Calculated properties

La2RuCu2 [Cmcm]; r2SCAN; formation energy per atom -0.18 eV/atom
(10-10) hexagonal AlZr4N3 surface [P63/mmc]; r2SCAN; specific surface energy 1.78 J/m²
(111) cubic Ni9As8 surface [Fm-3m], non-spin-polarized; r2SCAN+rVV10; specific surface energy 1.27 J/m²
tetragonal MgHgIn4Se8 [P-4]; r2SCAN+rVV10; magnetic moment per atom 0.00 μB per atom
Cr8PaTiSn7As7O48 [C2]; r2SCAN+U; bulk modulus B 218 GPa
hexagonal Ti3Au2C2 [P63mc]; r2SCAN; bulk modulus B 175 GPa
hexagonal La7Pd3 [P63mc]; BEEF-vdW; mean atomic volume 31.4 A^3/atom
orthorhombic ditantalum pentoxide [Pmmn], F in an interstitial position (F_i); the study of a defect (r2SCAN, against HSE06's band edges, with one trapped carrier's self-interaction removed); E_f(defect) at E_F = (E_V + E_C)/2 for the most favorable chemical potentials 0.49 eV; formation energy of interstitial F at mid-gap, referenced to elemental F -2.53 eV
tetragonal HgBeTe2 [P-42c]; HSE06; calculated band-gap energy 1.56 eV
tetragonal CaGa3Si [I4mm]; r2SCAN; mean atomic volume 19.7 A^3/atom
LaTiTaO6 [P312]; r2SCAN; shear modulus 58 GPa; Young's modulus 153 GPa
trigonal Ta5Nb3C4 [P3m1], neutral missing C atom (v_C); r2SCAN; vacancy-induced Δμ_tot 0.00 Bohr magnetons
(010) monoclinic ThZrO4 surface [P2/c]; the study of adsorption in HSE06+D4 (starting from r2SCAN's structures); F adsorption energy (HSE06+D4) 1.31 eV
tetragonal TiCo2Ni [P4/mmm]; r2SCAN; magnetic moment per atom 0.45 μB per atom
Ta4AlC3 MAX phase; r2SCAN; mean atomic volume 12.8 A^3/atom [lab value: volume 12.64 Å³/atom (293 K, diffraction)]
tetragonal manganese mononitride [P-4m2]; r2SCAN; formation energy per atom -0.04 eV/atom